C4ScTaW2 (P63mc)
functional: GGA-PBEsol
formation enthalpy: -0.46 eV atom⁻¹

AsPSc2 (R-3m)
functional: r²SCAN
atomic volume: 19.6 Å^3/atom

Be2F6Mg (Ibam)
functional: a hybrid's calculation of manganese's light (HSE06 ΔSCF on r2SCAN+U's structure, scaled to measurement)
Mn²⁺ photoluminescence (PL) energy: 2.55 eV

BaCd2Cl3F6Tl3 (Cmcm)
functional: r2SCAN+rVV10
atomic volume: 20.1 Å^3/atom

MoNb15Ni8O48 (P1)
functional: r2SCAN+U
remark: the magnetic order is undecided
maximum magnetic moment on an individual atom: 1.70 μ_B
saturation magnetization: 0.10 T
energy of the lowest non-ferromagnetic order relative to the ferromagnetic state: -3 meV per magnetic atom

Cu11MnO16P3Si (Pm)
functional: HSE
theoretical E_g: 1.97 eV

B3Be3F4NaO9Sr3 (R3m)
functional: HSE
theoretical E_g: 6.77 eV

Ag4Bi4O4S5 (I4/mmm)
functional: r2SCAN+rVV10
formation enthalpy: -0.60 eV atom⁻¹